Calculated properties

* ordered Zr$_{0.5}$Ti$_{0.5}$Se$_2$ (#10): rev-vdW-DF2 volume 23 Å³ per atom [experiment: volume 23.13 Å³/atom (diffraction)]
* LaAlP$_2$O$_6$ (#166): r2SCAN theoretical smallest direct gap 3.221 eV
* Cs$_2$AgAuS$_2$ (#51): r2SCAN (remark: doubtful: it includes the strain energy of another functional's geometry) energy relative to the P-6m2 order with 0% unlike pairs 3.055 meV/atom
* CaSb2RuO6 (R3): PBEsol density of states within about 0.2 eV of the Fermi level 0.426 states/eV per atom, spin polarisation near the Fermi level -93.58 %, largest spin moment on one atom 1.101 μB
* Pt5Cu3 (Cmmm): r2SCAN bulk modulus 229 GPa
* PtCo$_2$ (#227), parallel (FM) spin order: r2SCAN density of states within about 0.2 eV of the Fermi level 0.966 states/eV per atom, spin polarisation near the Fermi level -71.18 %, largest spin moment on one atom 2.037 μB
* P$_4$Se$_2$S$_3$ (#15): rev-vdW-DF2 theoretical band gap 0.5 eV
* V2InO6 (C2/m): optPBE-vdW (remark: doubtful: it includes the strain energy of another functional's geometry) formation energy -2.3 eV per atom
* C$_2$H$_8$ClNOSi (#2): r2SCAN+D3(BJ) (remark: doubtful) lattice constant a 5.635 Å
* Mg$_4$ScAlO$_7$ (#194): r2SCAN hole mass (harmonic mean over directions) 1.367 m_e
* C$_{18}$H$_{10}$Cl$_2$N$_2$O$_4$ (#14), at 6 GPa: BEEF-vdW lowest optical phonon at the zone centre (negative if imaginary) 52.28 cm⁻¹
* GaBi (#10): mBEEF volume 25 Å³ per atom
* Sc3Ag3VTe8 (R-3m): PBEsol net magnetic moment 0.1 μB per atom
* Co$_6$VSi$_4$ (#187): BEEF-vdW net magnetic moment 0.2 μB per atom
* Ag$_2$TlNbO$_4$ (#121): LDA formation energy -1.5 eV per atom
* Cd2MgWO6 (P21/c), on the lattice of Ca2MgWO6: PBEsol median energy of the optical transitions 5.045 eV
* In$_4$HgTe$_3$ (#65): PBEsol density of states within about 0.4 eV of the Fermi level 0.407 states/eV per atom
* C$_{22}$H$_{12}$Te$_4$ (#2): SG4 theoretical band gap 0.8 eV
* SnZn4SSe4 (R3m): rev-vdW-DF2 formation energy -0.5 eV per atom
* PbTiAs2O8 (C2/m), +1.5% biaxial strain in the (010) plane: r2SCAN mean electron effective mass 1.30 electron masses
* MnTiF$_6$ (#2), -3% biaxial strain parallel to (010): r2SCAN largest spin moment on one atom 4.362 μB, energy relative to the unstrained cell 4.677 meV/atom, mean in-plane stress, positive in tension -2.055 GPa
* NaMg$_3$CdP$_3$ (#25): mBEEF mean electron effective mass 0.41 electron masses
* Mo$_2$HfVN$_4$ (#160): PBEsol+DMFT largest lasting moment of a d shell in the paramagnet 0.372 μB, largest instantaneous moment of a d shell 1.720 μB, mass enhancement of the quasiparticles 1.315
* K2LiGaF6 (Fm-3m): HSE06 theoretical smallest direct gap 8.829 eV